Simulation summary

When Ni3N (space group P6322) is calculated with PBEsol, the volume per atom is 9.5 Å³ per atom.
When Sr2Zr2N5 (space group P4/mmm) is calculated with LDA, the volume per atom is 15.5 Å³ per atom.
We ran PBEsol on CuGaOSe (space group P3m1) (at 2.5 GPa) and found that its volume per atom is 16.2 Å³ per atom.
When WMnFeGa (space group P4222) (at 15 GPa) is calculated with PBEsol, the volume per atom is 11.7 Å³ per atom.
When V4O9 (space group Pnma) is calculated with PBEsol, the volume per atom is 11.2 Å³ per atom. As measured, it has a volume of 11.76 Å³/atom (diffraction).
When GeBiSbTe4 (space group P21/m) is calculated with rev-vdW-DF2, the volume per atom is 31.9 Å³ per atom.
We ran PBEsol on Nb7C2N5 (space group Immm) (-2% biaxial strain in the (010) plane) and found that its volume per atom is 10.3 Å³ per atom.
When Ir7RhNi2 (space group P3m1) (+1.5% uniaxial strain along [0001]) is calculated with r2SCAN, the volume per atom is 13.6 Å³ per atom.
When Cu2SnTe3 (space group Imm2) (+0.5% biaxial strain in the (010) plane) is calculated with r2SCAN, the volume per atom is 28.9 Å³ per atom.
We ran SCAN+rVV10 on AuZn3 (space group Pmm2) and found that its volume per atom is 14.4 Å³ per atom. In experiments on AuZn3 (Pm-3n), the volume is 15.43 Å³/atom (diffraction).
When LaAuAg (space group I4mm) is calculated with MACE-MPA-0 (machine-learned potential), the volume per atom is 24.4 Å³ per atom.
We ran HSEsol on Ba2CaScTi2O9 (space group P-3m1) and found that its volume per atom is 12.5 Å³ per atom.
When CS2 (space group Cmce) (at 0.5 GPa) is calculated with rVV10, the volume per atom is 23.6 Å³ per atom.
When WV2O6 (space group C2) (no spin) is calculated with PBEsol, the volume per atom is 19.6 Å³ per atom. When WV2O6 (P42/mnm) is measured, the volume is 10.54 Å³/atom (diffraction).
When Ni5Cu (space group P-6m2) is calculated with SevenNet-0 (machine-learned potential), the volume per atom is 10.9 Å³ per atom.
When NbRuIr2 (space group P4/mmm) is calculated with SCAN, the volume per atom is 14.3 Å³ per atom.